Computed values

Compound & Symmetry & System & Method & Volume per atom [Å³ per atom] & expt. \\
\hline
CsCl-type HgLi & Pm-3m & - & PET-OMAD-S (machine-learned potential) & 17.2 & volume 17.76 Å³/atom (diffraction) \\
WTiSi & P3m1 & - & PBE & 16.1 & - \\
B1 lithium hydride & - & at 10 GPa & LDA & 6.2 & LiH (Fm-3m) at ambient pressure: volume 8.45 Å³/atom (diffraction) \\
ordered AlP0.5As0.5 & P3m1 & +2.4% biaxial strain in the (0001) plane & PBEsol & 22.4 & - \\